First-principles data

GGA-PBEsol run on B6 Ti2 Zr1 (R-3m, No. 166) finished: B0 = 257 GPa
PBE+D3 run on As1 In2 P1 (P-4m2, No. 115) finished: heat of formation = -0.3 eV/atom
SCAN run on Ge1 Si1 (P-3m1, No. 164), biaxially strained by +3% in the (0001) plane finished: volume = 22 Å3/atom
GGA-PBEsol run on CdAs2O6 (P-31m) finished: lattice parameter a = 4.880 Å, lattice parameter c = 4.889 Å, theoretical density = 5.899 g/cm^3, ⟨dNN⟩ = 1.902 Å, minimum first-shell distance around As = 1.851 Å, longest As–X distance (X = first-shell neighbor) = 1.851 Å [expt.: a = 4.83, c = 4.87 Å (PbSb2O6 type)]
PBEsol+D3 run on SbAlP2 (P3m1) finished: calculated VBM–CBM gap = 0.0 eV
GGA-PBEsol run on Ru3 Ta1 (Pm-3m, No. 221) finished: B0 = 306 GPa
GGA-PBEsol run on Be1 S2 Zn1 (R3m, No. 160), uniaxial strain ∥ [0001]: +1.5% finished: energy difference ΔE with respect to the unstrained lattice = 1.719 meV/atom, uniaxial stress σ (positive in tension) = 2.333 GPa
GGA-PBEsol run on B1 Ga1 P2 (P-4m2, No. 115), 4.5 GPa finished: lowest zone-center optical phonon frequency (negative if imaginary) = 157.1 cm⁻¹, orientation-averaged phonon thermal conductivity at 300 K = 89.14 W/mK, phonon thermal conductivity κph in the plane normal to c at 300 K = 99.17 W/mK, κL along the c axis at 300 K = 69.09 W/mK, average lattice thermal conductivity of the isotopically pure crystal at 300 K = 98.39 W/mK
DFT-LDA run on ZnTe (F-43m) finished: volume = 27 Å3/atom [expt.: volume = 28.22 Å³/atom (diffraction)]
MACE-MPA-0 (machine-learned potential) run on Ru2 Ti3 (I4/mmm, No. 139) (remark: without LO-TO splitting) finished: top zone-centre optical mode = 306 cm⁻¹
GGA-PBE run on HfV2NbN4 (P-6m2) finished: near-Fermi-level density of states (DOS, window half-width ≈ 0.2 eV) = 0.285 states/eV per atom
PET-OMAD-S (machine-learned potential) run on La1 Zn1 (Pm-3m, No. 221) finished: volume = 25 Å3/atom [expt.: volume = 26.37 Å³/atom (diffraction)]
GGA-PBEsol run on PbMg2N2 (P-3m1), on the lattice of CaMg2N2 finished: lowest zone-center optical phonon frequency (negative if imaginary) = 94.70 cm⁻¹
revPBE run on C11b Ti₂Pd, biaxially strained by +1.5% in the (001) plane finished: near-Fermi-level density of states (DOS, window half-width ≈ 0.2 eV) = 0.672 states/eV per atom, average Fermi velocity = 3.956 10⁵ m/s, energy difference ΔE with respect to the unstrained lattice = 3.705 meV/atom, mean in-plane stress σ∥ (positive = tensile) = 2.510 GPa
DFT-LDA run on Heusler ZrPd2Al (Fm-3m) finished: near-Fermi-level density of states (DOS, window half-width ≈ 0.2 eV) = 0.675 states/eV per atom, average Fermi velocity = 3.998 10⁵ m/s
GGA-PBEsol run on Cd1 Se1 Te1 Zn1 (P3m1, No. 156) finished: stiffness matrix element C44 = 15.25 GPa, polycrystalline Poisson's ratio ν (Hill average) = 0.339, polycrystalline longitudinal sound velocity = 3.538 km s⁻¹, polycrystalline transverse sound velocity = 1.747 km s⁻¹, Debye temperature from elastic constants = 192.1 K
GLLB-SC run on GaAlN2 (R3m), at 3 GPa finished: hole effective mass (harmonic mean over directions) = 0.580 m_e
PET-OMAD-S (machine-learned potential) run on Ni1 Pt1 Ru2 (P-6m2, No. 187) finished: Voigt–Reuss–Hill shear modulus = 109.1 GPa, E_Hill = 290.2 GPa, stiffness matrix element C11 = 448.6 GPa, stiffness matrix element C12 = 229.5 GPa, stiffness matrix element C13 = 184.1 GPa, stiffness matrix element C33 = 468.9 GPa
optB88-vdW run on wurtzite SiC, 5 GPa finished: volume = 10 Å3/atom [expt.: SiC (P63mc) at ambient pressure: volume = 10.34 Å³/atom (diffraction)]
DFT-LDA run on Cl1 F1 Li2 (P4/mmm, No. 123) finished: volume = 12 Å3/atom
GGA-PBEsol run on Al3 Cu1 Pt1 (P3m1, No. 156) finished: volume = 15 Å3/atom
PET-OMAD-S (machine-learned potential) run on ilmenite KSbO₃ finished: stiffness matrix element C44 = 22.18 GPa, polycrystalline Poisson's ratio ν (Hill average) = 0.295, polycrystalline longitudinal sound velocity = 4.977 km s⁻¹, polycrystalline transverse sound velocity = 2.685 km s⁻¹, Debye temperature from elastic constants = 358.1 K
DFT-LDA run on Cd1 S1 (P6₃mc, No. 186) finished: calculated min. direct gap = 0.896 eV [expt.: Cd1 S1 (zincblende, F-43m): band gap = 2.4 eV (300 K, direct)]
GGA-PBEsol run on Pd2 Ti1 (I4/mmm, No. 139) finished: lowest zone-center optical phonon frequency (negative if imaginary) = 142.1 cm⁻¹
PBE0@PBE run on zinc-blende GaP, biaxially strained by -2.4% in the (001) plane finished: calculated VBM–CBM gap = 2.6 eV [expt.: unstrained GaP (zincblende, F-43m): band gap = 2.25 eV (indirect)]
r²SCAN run on B2 N1 P1 (P-4m2, No. 115), (001)-plane biaxial strain: -1.5%, cell clamped out of plane finished: hole effective mass (harmonic mean over directions) = 0.296 m_e, energy difference ΔE with respect to the unstrained lattice = 7.673 meV/atom, mean in-plane stress σ∥ (positive = tensile) = -9.377 GPa
mBJ run on In1 N2 Sc1 (P-4m2, No. 115) finished: calculated VBM–CBM gap = 2.4 eV
GGA-PBE run on rock-salt ZrC (Fm-3m, No. 225), uniaxial strain ∥ [110]: +3% finished: near-Fermi-level density of states (DOS, window half-width ≈ 0.2 eV) = 0.152 states/eV per atom, average Fermi velocity = 5.416 10⁵ m/s, ħω_p (directional average) = 3.209 eV, (ρλ)_avg over directions = 30.88 10⁻¹⁶ Ω m², energy difference ΔE with respect to the unstrained lattice = 13.51 meV/atom, uniaxial stress σ (positive in tension) = 10.80 GPa
r²SCAN run on Mo1 N3 W2 (P-6m2, No. 187) finished: stiffness matrix element C33 = 640.0 GPa, stiffness matrix element C44 = 87.97 GPa, polycrystalline Poisson's ratio ν (Hill average) = 0.323, polycrystalline longitudinal sound velocity = 6.452 km s⁻¹, polycrystalline transverse sound velocity = 3.301 km s⁻¹, Debye temperature from elastic constants = 507.9 K
PET-OMat-S (machine-learned potential) run on C2 V1 Zr1 (P4/mmm, No. 123) finished: heat of formation = -0.5 eV/atom
GGA-PBE run on B11 TiAu (P4/nmm) finished: near-Fermi-level density of states (DOS, window half-width ≈ 0.2 eV) = 0.523 states/eV per atom, average Fermi velocity = 3.978 10⁵ m/s
GGA-PBEsol run on tetragonal rutile SnO₂, (001)-plane biaxial strain: -3%, cell clamped out of plane (remark: without LO-TO splitting) finished: top zone-centre optical mode = 814 cm⁻¹ [expt.: unstrained SnO2 (rutile, P42/mnm): highest zone-centre phonon = 776 cm⁻¹ (B2g Raman)]